ZnHgTe2 in P-4m2, +1.5% biaxial strain in the (001) plane by DFT (PBEsol) → V/N 31.5 Å³ per atom
BaSc2ZrS4 in C2/m by MACE-MPA-0 (machine-learned potential) → V/N 22.3 Å³ per atom
lead zirconate titanate 50/50 in P4mm by r2SCAN meta-GGA (remark: doubtful: it includes the strain energy of another functional's geometry) → formation energy from the elements -2.69 eV/atom
Ge3Si in P-4m2 by PET-MAD-S 1.6 (machine-learned potential) (remark: without LO-TO splitting) → top zone-centre optical mode 389 1/cm
rutile SnO2 in P42/mnm by DFT (PBE) (remark: doubtful) → average high-frequency dielectric constant 4.854, orientationally averaged refractive index in the long-wavelength limit 2.203 [experiment: electronic permittivity = 3.9 (rutile), refractive index = 2 (mean index)]
TiMo3Ge8 in Pm, -3% uniaxial deformation along [100] by DFT (PBEsol) → V/N 15.5 Å³ per atom
LiRuIn2 in Fm-3m, biaxially strained by +4.5% in the (110) plane by SevenNet-0 (machine-learned potential) → lowest zone-center optical phonon frequency (negative if imaginary) 21.45 1/cm
ordered Pd2Ge0.5Si0.5 in P-6m2, same cell size and shape as Ni4GeSi by r²SCAN+rVV10 → computed energy gap 0.00 eV
GaPb in R-3m by DFT (PBE) → N(E) within ~0.2 eV of EF 0.453 states/eV per atom, average electron speed at the Fermi level 12.04 10⁵ m/s
ordered Sn0.5Ge0.25Si0.25 in P3m1, biaxially strained by -0.75% in the (0001) plane by GFN1-xTB (tight binding) → lowest zone-center optical phonon frequency (negative if imaginary) 24.28 1/cm
InGaAlP3 in Imm2 by PET-OMat-S (machine-learned potential) → formation energy from the elements -0.41 eV/atom
Hf2IrAgSn2 in R3m, +1.6% uniaxial strain along [1-100] by HSE06@PBE → computed energy gap 0.89 eV
AlTaO4 in P-4m2 by PW91 → V/N 10.1 Å³ per atom [experiment: AlTaO4 (C2/m): volume = 11.73 Å³/atom (diffraction)]
ThPt2Ge2 in P4/nmm, biaxially strained by +1% in the (001) plane by PET-OMat-S (machine-learned potential) → V/N 19.5 Å³ per atom
CdZnW2O8 in P2, +3% equibiaxial strain in (010), other strain components zero by PET-OMat-S (machine-learned potential) → strain energy Es 20.02 meV/atom, average in-plane stress (tensile positive) 7.999 GPa
aluminium arsenide, biaxially strained by -1% in the (001) plane by GW (G₀W₀@LDA) → computed energy gap 1.87 eV [experiment: unstrained AlAs (zinc blende, F-43m): band gap = 2.2 eV (300 K)]